Computed values

crystal	symmetry	case	method	remark	result	observed
delafossite LaCuO2	-	+2.4% biaxial strain in the (0001) plane	rev-vdW-DF2	-	volume per atom 19.0 Å³/atom	unstrained LaCuO2 (R-3m): volume 18.10 Å³/atom (diffraction)
SrCd5Se6	C2/m, no. 12	-	PET-OMat-S+D3(BJ) (machine-learned potential)	-	ΔE_f -0.75 eV per atom	-
Hf3TaN4	P4/mmm, no. 123	-	r2SCAN	-	crystallographic density D_x 14.14 g/cm3; mean NN distance 2.224 angstrom; cell parameter a 3.176 angstrom; lattice constant c 8.993 angstrom; avg. NN distance at the Ta site (6 neighbors) 2.248 angstrom	-
HfFeGa5	P4/mmm, no. 123	-	r2SCAN	-	ΔE_f -0.26 eV per atom	-
ZnCdN4F4	C2/m	-	PBEsol+D3(BJ)	-	conduction-band effective mass 0.86 m_e	-
MgHfZrPd	P4mm	-	PBEsol	doubtful: it relaxed to a cell whose proportions differ from the given one's by over 8%	volume per atom 19.4 Å³/atom	-
Li7O2I3	I4/mmm, no. 139	-	LDA	-	average high-frequency dielectric constant 4.138; directionally averaged long-wavelength refractive index 2.034	-
IrPt2Pd	P4/mmm, no. 123	-	r2SCAN	-	calculated bandgap 0.00 eV	-
LiNbOsSi	F-43m	-	LDA	-	ΔE_f -0.50 eV per atom	-
HgYOSe	C2, no. 5	-	PBEsol	-	average high-frequency dielectric constant 8.328; directionally averaged long-wavelength refractive index 2.886	-
Mg4Sc4CoNi	Cmmm, no. 65	-	HISS	-	net spin moment 0.20 Bohr magnetons per atom	-
Rb3NbSeTe3	R3m, no. 160	+2.4% biaxial strain in the (0001) plane, other dimensions held	LMBJ	-	calculated bandgap 1.71 eV	-